When melilite-type Ba2CdGe2O7 is calculated with PBEsol, the hole mass (harmonic mean over directions) is 2.892 m_e.

We ran HSE06+D3(BJ) on C7H5IO2 in P21 (remark: doubtful) and found that its hole mass (harmonic mean over directions) is 1.967 m_e.

We ran r²SCAN+D3(BJ) on Zn2Cd2SSe2Te in Amm2, #38 and found that its hole mass (harmonic mean over directions) is 0.247 m_e.

We ran PBEsol on CaSc2SiO6 in Cc, #9 (with the lattice vectors of CaAl2SiO6) (remark: doubtful) and found that its hole mass (harmonic mean over directions) is 2.332 m_e.

When Pb6SnSTe6 in R3m, #160 is calculated with PBEsol, the hole mass (harmonic mean over directions) is 0.113 m_e.

We ran r²SCAN+D4 on C12H14N4O6Zn in P-1 (at 2 GPa) (remark: doubtful) and found that its hole mass (harmonic mean over directions) is 2.418 m_e.

When InSbF6 in C2/m, #12 is calculated with r²SCAN+D3(BJ) (remark: doubtful), the hole mass (harmonic mean over directions) is 1.295 m_e.

We ran optB88-vdW on ZnTe in R3m, #160 and found that its hole mass (harmonic mean over directions) is 0.224 m_e, its shear modulus (Hill average) is 21.61 GPa, its Young's modulus (Hill average) is 57.10 GPa, its elastic constant C11 is 83.35 GPa and its elastic constant C12 is 42.79 GPa. Measurements on ZnTe (F-43m) find a shear modulus of 23.4 GPa and a Young's modulus of 61.1 GPa. Measurements on ZnTe (phase not stated) find a hole mass of 0.6 m_e (weighted average).